{"compound": "Cd4MgZnSe5Te", "space_group": "Cm, No. 8", "method": "PBEsol", "remark": "doubtful", "static k value": 10.4}
{"compound": "In2SnS", "space_group": "I-42d, No. 122", "method": "PBE0", "remark": "doubtful: the run may have ended in a false, metastable or unconverged electronic or spin state", "calculated Eg^dir [eV]": 0.161}
{"compound": "Pd6In3Mg2Ga", "space_group": "Cmmm, No. 65", "method": "HSE12s", "V/N [Å^3/atom]": 16.4}
{"compound": "β-indium monoselenide", "system": "+0.5% axial strain in the [11-20] direction", "method": "PET-OMAD-S+D3(BJ) (machine-learned potential)", "frequency of the lowest Γ-point optical mode (negative values denote imaginary frequencies) [cm^-1]": 20.93}
{"compound": "Cd2Zn3Se4Te", "space_group": "Imm2, No. 44", "method": "vdW-DF-C09", "V/N [Å^3/atom]": 26.3}
{"compound": "Hf3Ru2Pt", "space_group": "P4/mmm, No. 123", "method": "HSE06", "ΔEf [eV/atom]": -0.98}
{"compound": "Cu2B2S3Se", "space_group": "C2, No. 5", "system": "-2% equibiaxial strain in (001)", "method": "r2SCAN", "remark": "without LO-TO splitting", "top zone-centre optical mode [cm^-1]": 672}
{"compound": "HgSn4S5", "space_group": "R-3m, No. 166", "system": "cell parameters taken from PbSn4S5", "method": "r2SCAN", "average nearest-neighbor distance [angstrom]": 2.910, "mean distance between the mercury site and the 6 closest atoms [angstrom]": 2.871}
{"compound": "W2SeSO8", "space_group": "Cm, No. 8", "method": "HISS", "V/N [Å^3/atom]": 13.1}
{"compound": "ZnWN2", "space_group": "P63/mmc, No. 194", "system": "-0.75% equibiaxial strain in (10-10)", "method": "PBEsol", "V/N [Å^3/atom]": 9.7}
{"compound": "Hf2Nb2Zn", "space_group": "I4/mmm", "method": "PBEsol", "bulk modulus B [GPa]": 135}
{"compound": "ScInY2N4", "space_group": "Cm, No. 8", "method": "LDA", "electron band mass [m_e]": 0.37}
{"compound": "Zr2InN", "space_group": "R-3m, No. 166", "system": "cell parameters taken from Ti2InN", "method": "HSE06", "density of states N(E) averaged over approximately EF ± 0.2 eV [states/eV per atom]": 0.230, "mean Fermi speed [10⁵ m/s]": 6.139}
{"compound": "In2Al3PAs4", "space_group": "I-4m2, No. 119", "system": "2 GPa", "method": "PET-OMAD-S (machine-learned potential)", "V/N [Å^3/atom]": 23.6}
{"compound": "yuanjiangite (AuSn)", "lab value": "volume = 22.35 Å³/atom (diffraction)", "method": "SCAN", "V/N [Å^3/atom]": 22.3}
{"compound": "InAl4Sb5", "space_group": "I-4m2", "method": "PBEsol", "remark": "without LO-TO splitting", "top zone-centre optical mode [cm^-1]": 328}
{"compound": "CoPbF6", "space_group": "R-3, No. 148", "method": "PBEsol", "elastic stiffness constant C13 [GPa]": 8.30, "elastic stiffness constant C33 [GPa]": 40.28, "elastic stiffness constant C44 [GPa]": 29.83, "maximum site-projected spin moment [μB]": 2.780, "Poisson's ratio from the Hill-averaged bulk and shear moduli": -0.061, "longitudinal wave velocity of the polycrystalline aggregate [km s⁻¹]": 2.465}
{"compound": "tantala", "space_group": "Pmmn, No. 59", "lab value": "Ta2O5 (Amm2): band gap = 4.0 eV (powder, diffuse reflectance)", "method": "optB88-vdW", "calculated Eg^dir [eV]": 2.779}
{"compound": "Fr2RbK3H6", "space_group": "Cm, No. 8", "method": "PET-MAD-S 1.6 (machine-learned potential)", "V/N [Å^3/atom]": 27.4}
{"compound": "WVS3Se", "space_group": "P3m1, No. 156", "system": "+1.5% equibiaxial strain in (0001)", "method": "rVV10", "magnetization M [Bohr magnetons per atom]": 0.14}
{"compound": "TiIr7", "space_group": "Fm-3m, No. 225", "system": "+1% equibiaxial strain in (001)", "method": "HSE06", "remark": "without LO-TO splitting", "top zone-centre optical mode [cm^-1]": 212}
{"compound": "ScRh3", "space_group": "Pm-3m, No. 221", "method": "PBEsol", "remark": "without LO-TO splitting", "top zone-centre optical mode [cm^-1]": 247}
{"compound": "Ti6AgGe", "space_group": "P-6m2, No. 187", "system": "cell parameters taken from Ti6AgSn", "method": "r2SCAN", "remark": "doubtful", "ab-plane electron-phonon resistivity at 300 K [μΩ-cm]": 111.0, "e-ph resistivity at 300 K (I ∥ c) [μΩ-cm]": 193.0, "dimensionless electron–phonon coupling λel-ph": 0.343, "electronic mean free path at T = 300 K [nm]": 2.031}
{"compound": "tetragonal tungsten(VI) oxide", "space_group": "P4/nmm, No. 129", "system": "sheared by +4.5% between the [001] and [110] axes", "method": "HSE06", "average nearest-neighbor distance [angstrom]": 1.807, "longest center-to-vertex distance in the O coordination polyhedron [angstrom]": 1.890}